Computed values

## C8H10N4NiO6S2 (space group P-1)
r2SCAN+rVV10 results
elastic modulus c<sub>45</sub>: -4.4 GPa
elastic modulus c<sub>46</sub>: 2.7 GPa
elastic modulus c<sub>56</sub>: 2.9 GPa

## ScIr<sub>2</sub>O<sub>6</sub> (scandium iridium oxide) (space group P-31m, #162)
DFT (r2SCAN) results
Sc 3d electron count per atom (filled states): 1.1
occupied Sc 3d band centre relative to E<sub>F</sub>: -4.28 eV
Ir 5d electron count per atom (filled states): 6.5
occupied Ir 5d band centre relative to E<sub>F</sub>: -3.92 eV
O 2p electron count per atom (filled states): 4.9
occupied O 2p band centre relative to E<sub>F</sub>: -4.45 eV

## Pd-Ag-Au compound Pd<sub>6</sub>Ag<sub>2</sub>Au (space group Fmmm, #69)
DFT (r2SCAN) results
calculated VBM–CBM gap: 0.0 eV

## lutetium cobalt oxide perovskite (space group Pnma, #62)
r2SCAN+U results
volume per atom: 10 Å³ per atom
experiment: volume 10.01 Å³/atom (diffraction)

## NbPt3Zn2 (space group P4/mmm)
DFT (r2SCAN) results
volume per atom: 15 Å³ per atom

## Y<sub>4</sub>CPS<sub>2</sub> (space group P2/m, #10)
DFT (r2SCAN) results
Y 4d electron count per atom (filled states): 2.0
C 2p electron count per atom (filled states): 3.4
occupied C 2p band centre relative to E<sub>F</sub>: -1.98 eV
P 3p electron count per atom (filled states): 3.9
occupied P 3p band centre relative to E<sub>F</sub>: -3.19 eV
S 3p electron count per atom (filled states): 4.7

## EuGaF<sub>6</sub> (europium gallium fluoride) (space group Fm-3m, #225)
hybrid DFT (HSE06) results
calculated smallest direct gap: 5.17 eV

## Ba<sub>3</sub>(UO<sub>2</sub>)<sub>2</sub>(As<sub>2</sub>O<sub>7</sub>)(AsO<sub>4</sub>)<sub>2</sub> (space group C2/c, #15)
DFT (r2SCAN) results
energy offset between the first and second valence bands: 0.00 eV

## CsSrBrCl<sub>2</sub> (space group P4/mmm, #123)
r2SCAN+rVV10 shifted to the HSE06 gap results
long-wavelength index of refraction: 1.63
electronic dielectric constant: 2.66
index of refraction at 589 nm: 1.65
optical birefringence (λ → ∞): 0.008
refractive-index anisotropy at 589 nm: 0.009
Abbe no.: 42

## Cu<sub>3</sub>NbSeS<sub>3</sub> (space group R3m, #160)
DFT (r2SCAN) results
bulk modulus K: 42 GPa

## Cs<sub>3</sub>GdO<sub>3</sub> (cesium gadolinium oxide) (space group C2/m, #12)
r2SCAN+rVV10 results
maximum sphere-projected spin moment: 6.77 μ_B

## CsErP<sub>2</sub>O<sub>7</sub> (space group P2<sub>1</sub>/c, #14)
DFT (r2SCAN) results
energy offset between the first and second valence bands: 0.00 eV

## MnFe4Al3 (space group P4/mmm)
DFT (r2SCAN) results
mean Bader atomic volume of manganese: 12.4 Å3
mean Bader atomic volume of iron: 15.5 Å3
mean Bader atomic volume of aluminum: 9.4 Å3

## lead monoxide (space group Cmcm, #63)
hybrid DFT (HSE06) results
calculated smallest direct gap: 2.32 eV
calculated E<sub>gap</sub> with SO coupling: 2.01 eV
calculated smallest same-k valence-to-conduction gap with SOC: 2.24 eV
experiment: PbO (P4/nmm): smallest direct gap 2.84 eV (300 K, optical absorption); PbO (phase not stated): band gap 2.0 eV (indirect)

## Ni-Zn-Sn compound Ni<sub>8</sub>Zn<sub>2</sub>Sn (space group C2/m, #12)
DFT (r2SCAN) results
J<sub>s</sub>: 0.19 T
P(E<sub>F</sub>): -30 %

## C<sub>12</sub>H<sub>19</sub>BiCl<sub>2</sub>N<sub>2</sub> (space group P-1, #2)
hybrid DFT (HSE06) results
calculated smallest direct gap: 4.70 eV
calculated E<sub>gap</sub> with SO coupling: 4.34 eV
calculated smallest same-k valence-to-conduction gap with SOC: 4.34 eV

## DyNiC2 (space group Amm2)
DFT (r2SCAN) results
maximum ρλ over the transport axes: 58.4 ×10⁻¹⁶ Ω m²

## NaGaUO<sub>5</sub> (sodium gallium uranium oxide) (space group C2/c, #15)
DFT (r2SCAN) results
calculated VBM–CBM gap: 2.2 eV

## Mg-Mn-Pd compound MgMn<sub>4</sub>Pd<sub>5</sub> (space group Pmmm, #47)
DFT (r2SCAN) results
plasma frequency: 2.99 eV
square root of the mean-square Fermi velocity: 5.20 ×10⁵ m/s
ρλ: 33.6 ×10⁻¹⁶ Ω m²
min. plasma freq.: 2.89 eV
largest principal plasma frequency: 3.16 eV
best-axis ρλ: 24.8 ×10⁻¹⁶ Ω m²

## CoMn<sub>2</sub>O<sub>6</sub> (cobalt manganese oxide) (space group P-31m, #162)
r2SCAN+U+rVV10 results
Co 3d electron count per atom (filled states): 6.9
cobalt 3d band centre (filled states only, valence band top at zero): -3.66 eV
Mn 3d electron count per atom (filled states): 4.8
manganese 3d band centre (filled states only, valence band top at zero): -3.83 eV
O 2p electron count per atom (filled states): 4.8
oxygen 2p band centre (filled states only, valence band top at zero): -2.92 eV

## K<sub>3</sub>Ca<sub>4</sub>F<sub>12</sub> (potassium calcium fluoride) (space group Im-3, #204)
DFT (r2SCAN) results
plasma frequency: 0.50 eV
square root of the mean-square Fermi velocity: 0.39 ×10⁵ m/s
ρλ: 86.3 ×10⁻¹⁶ Ω m²
current spin polarisation P: -100 %

## Hf<sub>2</sub>Co<sub>21</sub>B<sub>6</sub> (hafnium cobalt boride) (space group Fm-3m, #225)
DFT (r2SCAN) results
nearest-neighbour bond length d(Co–B): 2.08 Å
nearest-neighbour spacing d(Co–Co): 2.33 Å
nearest-neighbour bond length d(Hf–Co): 2.49 Å

## Ho-Au-Bi compound Ho<sub>5</sub>Au<sub>2</sub>Bi (space group I4/mcm, #140)
DFT (r2SCAN) results
ε″ (interband, 0.5 eV): 50
ε″ (interband, 0.75 eV): 42
ε″ (interband, 1 eV): 37
ε″ (interband, 1.25 eV): 28
ε″ (interband, 1.5 eV): 20
ε″ (interband, 2 eV): 13

## LiLaNpO<sub>5</sub> (lithium lanthanum neptunium oxide) (space group C2/c, #15)
DFT (r2SCAN) results
volume per atom: 15 Å³ per atom